We ran r²SCAN on RuRh4Ga5 in C2/m and found that its heat of formation is -0.7 eV per atom.
When CdVO3 in No. 62 (transition: Curie) is calculated with r2SCAN fit to orders, Monte Carlo, the TC (energy-mapping method) is 47 K. Experiment gives it a Curie temperature of 24 K.
We ran r²SCAN on RbFeZnP2 in No. 66 and found that its V/N is 22 Å³/atom.
When SrNi(CN)4 in No. 12 is calculated with r²SCAN, the heat of formation is -0.2 eV per atom.
When sodium triborate in No. 7 is calculated with PBE, the calculated Eg (direct) is 5.62 eV.
When silver sulfoiodide in No. 146 is calculated with HSE06+D3, the calculated Eg (direct) is 2.03 eV, the theoretical density is 7.18 g/cm³ and the energy relative to competing phases is 21 meV/atom. As measured, Ag3SI (α, Im-3m) has an optical gap of 1.47 eV (298 K, quenched, photoacoustic spectroscopy). As measured, Ag3SI (β, Pm-3m) has a density of 6.86 g/cm³ (single crystal, measured density).
When Sr2MnCrO6 in No. 123 is calculated with r2SCAN+U, the theoretical density is 5.67 g/cm³ and the energy relative to competing phases is 31 meV/atom.
When HfNbIr2Si2 in Pmn21 is calculated with r²SCAN, the theoretical density is 12.94 g/cm³, the cohesive energy per atom is 7.10 eV per atom and the density of states at the Fermi energy is 0.51 per eV per atom.
We ran DD-RSH-CAM with spin-orbit coupling on Sr2PI in R-3m and found that its calculated DD-RSH-CAM minimum direct gap minus fundamental gap is 0.14 eV.
We ran r2SCAN+U on PdVF6 in P-1 and found that its heat of formation is -2.4 eV per atom.
When AlP in Aem2 is calculated with r2SCANh, the V/N is 22 Å³/atom.
We ran r2SCAN+rVV10 on KMn2P2 in No. 139 and found that its heat of formation is -0.7 eV per atom.
When LaScIr4 in No. 216 is calculated with r²SCAN, the total magnetic moment per atom is 0.0 Bohr magnetons per atom.
We ran r2SCAN linear response, Monte Carlo on RbV2HS2 in No. 123 (transition: Néel) and found that its Néel point calculated by the linear-response method is 804 K.
We ran r2SCAN+U on Na4Ni3F12 in R-3 and found that its calculated Eg (direct) is 0.93 eV.
When NaLiMgSi in No. 216 is calculated with HSE06, the calculated Eg (direct) is 1.83 eV.
When Al2MoF9 in No. 164 is calculated with r2SCAN+U, the calculated Eg is 5.0 eV.
When RbSbS2 in No. 15 is calculated with PBE, the theoretical density is 3.26 g/cm³, the energy relative to competing phases is -32 meV/atom and the cohesive energy per atom is 3.14 eV per atom.
We ran DD-r2SCANH with spin-orbit coupling on Rb2CdO2 in No. 60 and found that its difference between the lowest direct and fundamental band gaps (E_dir − Eg) in DD-r2SCANH is 0.04 eV.
When PtGe2O6 in P42/mnm is calculated with r2SCAN+rVV10, the V/N is 10 Å³/atom.
We ran r²SCAN on BaSr4PbBi2 in I-4m2 and found that its theoretical density is 4.69 g/cm³, its energy relative to competing phases is 104 meV/atom and its cohesive energy per atom is 2.95 eV per atom.
When CsSnI2Cl in No. 8 is calculated with HSE06, the calculated Eg is 1.0 eV.
We ran r²SCAN on NaSb3O8 in No. 23 and found that its calculated Eg is 1.6 eV.
When Ba8PdTe5O24 in No. 12 is calculated with r²SCAN (remark: the magnetic order is undecided), the total magnetic moment per atom is 0.0 Bohr magnetons per atom.
When LaCe2I2Br5 in No. 139 is calculated with r2SCAN+U, the K0 is 35 GPa.
When BaCuGe in No. 194 is calculated with PBE, the heat of formation is -0.4 eV per atom.
When KPt2Se3 in No. 166 is calculated with PBE, the total magnetic moment per atom is 0.0 Bohr magnetons per atom.
We ran PBE on potassium bromoplatinate in No. 14 and found that its calculated Eg (direct) is 1.53 eV.
We ran HSE06+D3 on chalcopyrite AuInTe2 and found that its total magnetic moment per atom is 0.0 Bohr magnetons per atom.
When Cu2TiTe2 in No. 164 is calculated with PBE, the largest site-resolved magnetic moment is 1.38 Bohr magnetons, the saturation magnetization is 0.00 T, the abs(P(EF)) is 0.0 % and the energy by which FM order is favored over the best competing order is -29 meV per magnetic atom.
We ran HSE06+D3 on RaInAlTe4 in No. 82 and found that its calculated Eg is 2.0 eV.
We ran r²SCAN on Cu3Au3Si in No. 166 and found that its K0 is 147 GPa.